Simulation summary

Crystal	Symmetry	System	Functional	Remark	Result	experiment
MnFe4	C2/m	-	PBEsol	-	mean atomic volume 10.9 Å3/atom	-
C$_{6}$Al$_{2}$Cl$_{10}$N$_{2}$S$_{4}$	P$\bar{1}$	under 1.5 GPa	r2SCAN+D3(BJ)	-	mean atomic volume 20.0 Å3/atom	C6Al2Cl10N2S4 (P-1) at ambient pressure: volume = 22.63 Å³/atom (293 K, diffraction)
Cd$_{2}$BeMgTe$_{4}$	P3m1	-	PBEsol	-	hole effective mass (harmonic mean over directions) 0.297 m_0; Hill-averaged shear modulus G$_{H}$ 14.76 GPa; isotropic Young's modulus in the Voigt–Reuss–Hill (VRH) scheme 39.67 GPa; second-order elastic constant C$_{11}$ 59.55 GPa; second-order elastic constant C$_{12}$ 32.07 GPa	-
SnAg$_{2}$MgTe$_{3}$Se	Ama2	-	PBE0	-	calculated electronic band gap 1.35 eV	-
MnCo4Pt	P2/m	+1.5% uniaxial strain along [100]	PBEsol	-	mean atomic volume 11.7 Å3/atom	-
Ta2NbIr3In3	Amm2	-	TM	doubtful: it includes the strain energy of another functional's geometry	E$_{f}$ -0.30 eV atom⁻¹	-
IrGeTe$_{4}$	P2/m	lattice parameters set to IrSnTe$_{4}$ values	r2SCAN+rVV10	-	compression modulus 38 GPa	-
HfSr$_{2}$H$_{8}$	C2/m	-	PBEsol	-	mean atomic volume 11.8 Å3/atom	-